{"formula": "Ir3Ni7", "sg": "#12", "case": "(100) face, d_slab = 12.6 Å", "xc": "r²SCAN", "surface energy per unit area [J m-2]": 2.9}
{"formula": "BaV2F6", "sg": "P-31m", "case": "neutral H interstitial, 27-atom cell", "xc": "SCAN+rVV10", "remark": "not the ground state", "theoretical max. energy gap near E_F [eV]": 2.058, "theoretical highest occupied to lowest unoccupied eigenvalue gap [eV]": 0.000}
{"formula": "GdMnSi", "sg": "#129", "case": "arsenic-for-silicon substitution, 1 of 8 replaced", "xc": "MACE-MPA-0 (machine-learned potential)", "substitution energy [eV]": -0.5}
{"formula": "ordered LaNiAs0.5P0.5", "sg": "#187", "case": "neutral vacancy on the nickel sublattice (next to 3 P), 24-atom supercell, referenced to the pure elements", "xc": "vdW-DF-cx", "remark": "doubtful: it includes the strain energy of another functional's geometry", "defect formation energy [eV]": 1.0}
{"formula": "Hf4MoGe3", "sg": "#140", "case": "(101) face, d_slab = 9.3 Å", "xc": "PET-OMAD-S (machine-learned potential)", "surface energy per unit area [J m-2]": 1.9}
{"formula": "AlB3P2As2", "sg": "#156", "case": "neutral vacancy on the arsenic sublattice (3-fold site), supercell of 32 atoms", "xc": "TASK", "density of states within about 0.4 eV of the Fermi energy [states/eV per atom]": 0.053}
{"formula": "MnFe4", "sg": "Fmmm", "xc": "r²SCAN", "remark": "doubtful", "V/N [Å3/atom]": 12}
{"formula": "Pt3Ni4Al7", "sg": "#123", "case": "gallium-for-aluminum substitution (site 4 of 4), 14.3% Ga substitution", "xc": "BLYP", "density of states within about 0.4 eV of the Fermi energy [states/eV per atom]": 0.399}
{"formula": "CaNi2Ga", "sg": "#194", "case": "(10-10) face, d_slab = 7.1 Å", "xc": "vdW-DF3-opt1", "remark": "doubtful: it includes the strain energy of another functional's geometry", "surface energy per unit area [J m-2]": 1.7}
{"formula": "Ta2WN3", "sg": "#143", "case": "titanium-for-tungsten substitution, 1 of 6 replaced", "xc": "optB88-vdW", "density of states within about 0.4 eV of the Fermi energy [states/eV per atom]": 0.337}
{"formula": "β-ZnMoO4", "case": "tungsten-for-zinc substitution, 1 of 4 replaced", "lab value": "ZnMoO4 (P2/c): optical gap = 3.17 eV (at an unstated temperature, by optical absorption, on a powder of microcrystals)", "xc": "PBE0-1/3", "remark": "doubtful", "theoretical max. energy gap near E_F [eV]": 2.160}
{"formula": "ordered Cd0.5Hg0.5S0.5Se0.5", "sg": "#156", "xc": "GGA-PBEsol", "shear modulus (VRH average) [GPa]": 15.05, "isotropic Young's modulus in the Voigt–Reuss–Hill (VRH) scheme [GPa]": 41.40, "C11 [GPa]": 76.49, "C12 [GPa]": 48.01, "C13 [GPa]": 40.31}
{"formula": "Cd2SnBr6", "sg": "C2/m", "case": "Hg substituting for Cd, 1 in 8", "xc": "HSE06+D3(BJ)", "substitution energy [eV]": 1.4}
{"formula": "Cs2NaVO4", "sg": "#11", "case": "(010) face, d_slab = 15.3 Å", "xc": "r²SCAN", "CBM depth below vacuum [eV]": 1.4}
{"formula": "Ta3WMn2", "sg": "#123", "xc": "MACE-MPA-0 (machine-learned potential)", "V/N [Å3/atom]": 15}
{"formula": "K2Pd3Te4", "sg": "#69", "xc": "optB88-vdW", "ΔE_f [eV per atom]": -0.6}